Nd2CuZn (Pm-3m) was studied in DFT (r2SCAN), where its volume per atom equals 23.8 A^3/atom. CdAlCl4 (P-1) was studied in r²SCAN+rVV10, where its volume per atom equals 26.7 A^3/atom. In experiments on AgHgIS (Pmma), the volume is 29.06 Å³/atom (diffraction). Within r²SCAN+rVV10, orthorhombic AgHgIS (#19) is found to have a volume per atom of 28.8 A^3/atom. As measured, RbVI3 (P63cm) has a volume of 37.76 Å³/atom (diffraction). RbVI3 (P63/mmc) was studied in r²SCAN+rVV10, where its volume per atom equals 36.9 A^3/atom. tetragonal Ge2Mn2Y (#139) was studied in DFT (r2SCAN), where its volume per atom equals 18.1 A^3/atom. Within DFT (r2SCAN), orthorhombic As2Ca2Mn (#72) is found to have a volume per atom of 24.0 A^3/atom. tetragonal AgCuSe4V2 (#82) was studied in r²SCAN+rVV10, where its volume per atom equals 23.1 A^3/atom. monoclinic BrHgI (#4) was studied in r²SCAN+rVV10, where its volume per atom equals 38.0 A^3/atom. Within DFT (r2SCAN), orthorhombic S4Zr3 (#65) is found to have a volume per atom of 19.7 A^3/atom. Within DFT (PBE), tetragonal Mg2PuSi2 (#139) is found to have a volume per atom of 20.3 A^3/atom. orthorhombic Ba3CuO5Pd (#74) was studied in DFT (r2SCAN), where its volume per atom equals 17.8 A^3/atom. Within DFT (PBE), orthorhombic BCl4K (#36) is found to have a volume per atom of 31.1 A^3/atom. monoclinic AlHIn2STe3 (#8) was studied in DFT (r2SCAN), where its volume per atom equals 32.7 A^3/atom. Within r²SCANh, LiYS2 (R-3m) is found to have a volume per atom of 20.4 A^3/atom. Within DFT (r2SCAN), BaFe2HgAs2 (P4mm) is found to have a volume per atom of 22.3 A^3/atom. LiLuMo2O8 (I-4) was studied in DFT (r2SCAN), where its volume per atom equals 11.8 A^3/atom.